crystal; symmetry; system; method; remark; result; lab value
tetragonal PdCoSi2; P4/mmm, no. 123; -; MACE-MPA-0 (machine-learned potential); "doubtful: it relaxed to a cell whose proportions differ from the given one's by over 8%; without LO-TO splitting"; highest phonon wavenumber at q = 0 (without LO–TO splitting) 343 cm⁻¹; -
BaCaTi2O6; P4mm; -; DFT (PBE); -; static dielectric constant κ 85.5; -
PtH4; I41md; -2% biaxial strain in the (001) plane; DFT (PBEsol); -; calculated lowest direct bandgap 2.736 eV; -
rhombohedral DyIrCo2; R-3m, no. 166; -; DFT (PBE); -; cell volume per atom 15.5 A^3/atom; -
cubic ordered Mg0.75Zn0.25Se; Pm-3m, no. 221; -; PET-OMat-S (machine-learned potential); -; cell volume per atom 20.6 A^3/atom; -
B2 platinum manganese; -; -; DFT (PBE); -; magnetic moment 0.00 Bohr magnetons per atom; -
hexagonal LaH2F; P6/mmm, no. 191; uniaxially strained by -3% along [11-20]; DFT (PBEsol); without LO-TO splitting; highest phonon wavenumber at q = 0 (without LO–TO splitting) 1180 cm⁻¹; -
fluorite-type silica; Fm-3m, no. 225; -; DFT-LDA; -; cell volume per atom 7.7 A^3/atom; SiO2 (P3221): volume = 12.55 Å³/atom (diffraction)